Simulation summary

Compound, Space group, Case, Functional, Result, experimental value
HfV3S3Se5, No. 6, using the HfPt3S3Se5 cell parameters, r2SCAN+D3(BJ), "near-Fermi-level density of states (DOS, window half-width ≈ 0.4 eV) 0.524 states/eV per atom; spin polarisation in the vicinity of the Fermi level 68.55 %; maximum atom-resolved spin moment 1.438 μB", -
Cu2SnSb, No. 187, -, PBEsol, "near-Fermi-level density of states (DOS, window half-width ≈ 0.4 eV) 0.372 states/eV per atom; Γ-point frequency of the computational cell's topmost phonon branch 228.0 cm-1", -
D022 TaAl3, No. 139, -, r²SCAN, "near-Fermi-level density of states (DOS, window half-width ≈ 0.4 eV) 0.161 states/eV per atom", -
Ga3AlSbP2N, No. 25, -, WC, "near-Fermi-level density of states (DOS, window half-width ≈ 0.4 eV) 0.115 states/eV per atom; E_mix (ref. Ga3AlSb3N and Ga3AlP3N, both Pmm2) 5.815 meV/atom", -
ScZrP2, No. 12, -, r²SCAN, "near-Fermi-level density of states (DOS, window half-width ≈ 0.4 eV) 0.358 states/eV per atom; Γ-point frequency of the computational cell's topmost phonon branch 357.3 cm-1", -
Rh3Pd3Zn3InGa2, No. 35, at p = 2 GPa, PBEsol, "near-Fermi-level density of states (DOS, window half-width ≈ 0.4 eV) 0.340 states/eV per atom", -
Mn3Pt, No. 221, -, HSE06, "near-Fermi-level density of states (DOS, window half-width ≈ 0.4 eV) 0.417 states/eV per atom; spin polarisation in the vicinity of the Fermi level -37.93 %; maximum atom-resolved spin moment 4.377 μB", "ordered moment 3 μB (for Mn, give or take 0.3, at 77 K, by neutron diffraction, on a powder)"
Ga, No. 166, at p = 2 GPa, LDA, "near-Fermi-level density of states (DOS, window half-width ≈ 0.4 eV) 0.259 states/eV per atom", -
FeS, No. 194, -, PBEsol, "near-Fermi-level density of states (DOS, window half-width ≈ 0.4 eV) 1.048 states/eV per atom; Γ-point frequency of the computational cell's topmost phonon branch 405.2 cm-1", -
MoSi5Ge6, P3m1, -, HISS, "near-Fermi-level density of states (DOS, window half-width ≈ 0.4 eV) 0.168 states/eV per atom", -
Ba2In6BiSb, Amm2, -, LDA, "near-Fermi-level density of states (DOS, window half-width ≈ 0.4 eV) 0.466 states/eV per atom", -
Ta2VC3, No. 123, -, PBEsol, "near-Fermi-level density of states (DOS, window half-width ≈ 0.4 eV) 0.437 states/eV per atom; Voigt–Reuss–Hill shear modulus 223.2 GPa; Young's modulus (Voigt–Reuss–Hill average) 546.6 GPa; elastic constant C11 622.8 GPa; elastic constant C12 250.3 GPa; elastic constant C13 130.0 GPa", -